{"compound": "Ge4Ni3Y2Zn", "space_group": "P-4m2, no. 115", "system": "Al atom occupying a Zn lattice site, 1/4 substitution", "method": "HSE06", "density of states within about 0.4 eV of the Fermi level [states/eV per atom]": 0.293}
{"compound": "AgPd14Sc", "space_group": "P4/mmm, no. 123", "method": "HSE06", "density of states within about 0.4 eV of the Fermi level [states/eV per atom]": 0.794}
{"compound": "Mg3Pd12Al", "space_group": "P4/mmm", "system": "neutral Pd vacancy (site 5 of 5), 32-atom cell", "method": "r2SCAN", "density of states within about 0.4 eV of the Fermi level [states/eV per atom]": 0.730}
{"compound": "WPdNi2Ge2", "space_group": "P4mm", "system": "neutral B interstitial, 24-atom cell", "method": "r2SCAN+rVV10", "density of states within about 0.4 eV of the Fermi level [states/eV per atom]": 0.597}
{"compound": "WGe2", "space_group": "I4/mmm", "method": "BLYP", "density of states within about 0.4 eV of the Fermi level [states/eV per atom]": 0.268}
{"compound": "Ga2Ni2Sr", "space_group": "Cmme, no. 67", "system": "Co atom occupying a Ni lattice site (5-fold site), 1/12 substitution", "method": "HSE06", "density of states within about 0.4 eV of the Fermi level [states/eV per atom]": 0.453}
{"compound": "Al2CGa", "space_group": "P6_3/mmc, no. 194", "system": "Si atom occupying a Ga lattice site, doped with 5.56% silicon", "method": "HSE06", "density of states within about 0.4 eV of the Fermi level [states/eV per atom]": 0.146}
{"compound": "BaLi2Mg2Si2", "space_group": "R-3m, no. 166", "system": "Ga atom occupying a Li lattice site, 1/14 substitution", "method": "BEEF-vdW", "density of states within about 0.4 eV of the Fermi level [states/eV per atom]": 0.161}
{"compound": "InMg3Zn", "space_group": "C2/m, no. 12", "system": "neutral missing Mg atom (next to 3 In, 7 Mg and 3 Zn), 30 atoms per supercell", "method": "r2SCAN", "density of states within about 0.4 eV of the Fermi level [states/eV per atom]": 0.356}
{"compound": "Sr2IrN2", "space_group": "I4/mmm", "method": "HSE06", "density of states within about 0.4 eV of the Fermi level [states/eV per atom]": 0.470}
{"compound": "MoNbS6W", "space_group": "P3m1, no. 156", "system": "neutral antisite Nb on the Mo sublattice, 36 atoms per supercell", "method": "HSE12", "density of states within about 0.4 eV of the Fermi level [states/eV per atom]": 0.261}
{"compound": "AgCu8NiPt2", "space_group": "P2/m, no. 10", "system": "neutral interstitial C atom, 24 atoms per supercell", "method": "HSE06", "density of states within about 0.4 eV of the Fermi level [states/eV per atom]": 0.179}
{"compound": "L12 Fe3Pt", "space_group": "Pm-3m", "method": "HISS", "density of states within about 0.4 eV of the Fermi level [states/eV per atom]": 0.624, "spin polarisation near the Fermi level [%]": -72.91, "largest spin moment on one atom [μB]": 3.329, "experiment": "ordered moment = 2.7 μB (for Fe)"}
{"compound": "Co3Fe2Ge", "space_group": "P-3m1, no. 164", "method": "r2SCAN+rVV10", "density of states within about 0.4 eV of the Fermi level [states/eV per atom]": 0.306, "spin polarisation near the Fermi level [%]": -3.73, "largest spin moment on one atom [μB]": 3.173}
{"compound": "Fe7Rh", "space_group": "R-3m, no. 166", "method": "PBEsol", "density of states within about 0.4 eV of the Fermi level [states/eV per atom]": 0.924, "spin polarisation near the Fermi level [%]": 12.95, "largest spin moment on one atom [μB]": 2.480}
{"compound": "Hf2N2TiZr", "space_group": "Amm2, no. 38", "system": "neutral missing Hf atom, 24 atoms per supercell", "method": "LDA", "density of states within about 0.4 eV of the Fermi level [states/eV per atom]": 0.607}
{"compound": "Ir2Si", "space_group": "Fm-3m", "method": "r2SCAN", "density of states within about 0.4 eV of the Fermi level [states/eV per atom]": 0.749}
{"compound": "In2NNi6", "space_group": "P4/mmm, no. 123", "system": "neutral missing Ni atom (13-fold site), 36 atoms per supercell", "method": "WC", "density of states within about 0.4 eV of the Fermi level [states/eV per atom]": 0.792}
{"compound": "AuMn3Ta2", "space_group": "P6_3/mmc, no. 194", "method": "HSE06", "density of states within about 0.4 eV of the Fermi level [states/eV per atom]": 0.538}
{"compound": "Ba2Ge4Rh5", "space_group": "Fmmm, no. 69", "system": "neutral interstitial N atom, 33 atoms per supercell", "method": "PBEsol", "density of states within about 0.4 eV of the Fermi level [states/eV per atom]": 0.381}
{"compound": "BrCl3O2Os2", "space_group": "C2, no. 5", "method": "TM", "remark": "doubtful", "density of states within about 0.4 eV of the Fermi level [states/eV per atom]": 0.258}
{"compound": "Ba4Zn3Ge", "space_group": "Pmm2", "system": "Al substituting for Ge, 1 in 4", "method": "PBEsol", "density of states within about 0.4 eV of the Fermi level [states/eV per atom]": 0.839}
{"compound": "FeMg6O8V", "space_group": "P4/mmm, no. 123", "system": "neutral missing O atom (next to 2 Fe and 4 Mg), 32 atoms per supercell", "method": "PBEsol", "density of states within about 0.4 eV of the Fermi level [states/eV per atom]": 0.318, "spin polarisation near the Fermi level [%]": -2.96, "net spin moment of the cell [μB]": 11.4, "largest spin moment on one atom [μB]": 2.912}
{"compound": "ScRu3Sn2", "space_group": "P-3m1", "system": "neutral Sn vacancy (site 2 of 3), 36-atom cell", "method": "HSE06", "remark": "doubtful", "density of states within about 0.4 eV of the Fermi level [states/eV per atom]": 0.406}